First-principles data

r²SCAN+D3(BJ)-ATM gives CuIn2LiTe4 (space group I-42m) a V/N of 31 Å³/atom.
GGA-PBEsol predicts that MgO (space group P3m1) has a V/N of 12 Å³/atom. Experimentally, MgO (Fm-3m) has a volume of 9.34 Å³/atom (diffraction).
r²SCAN gives K3Zn2F7 (space group I4/mmm) (+2.4% biaxial strain in the (100) plane) a V/N of 15 Å³/atom. In experiments on unstrained K3Zn2F7 (I4/mmm), the volume is 14.60 Å³/atom (diffraction).
GGA-PBEsol predicts that Cs2CaS2 (space group Ibam) has a V/N of 36 Å³/atom.
HSE predicts that NW3 (space group P6_322) has a V/N of 13 Å³/atom.
r²SCAN+rVV10 gives B2Cr (space group P6_3/mmc) a V/N of 8 Å³/atom. Experimentally, B2Cr (P6/mmm) has a volume of 7.82 Å³/atom (diffraction).
r²SCAN0 gives MnS (space group I-4m2) a V/N of 22 Å³/atom. Experiment gives MnS (F-43m) a volume of 21.95 Å³/atom (diffraction).
DFT-LDA gives Cs2CaI3Cl (space group Immm) a V/N of 42 Å³/atom.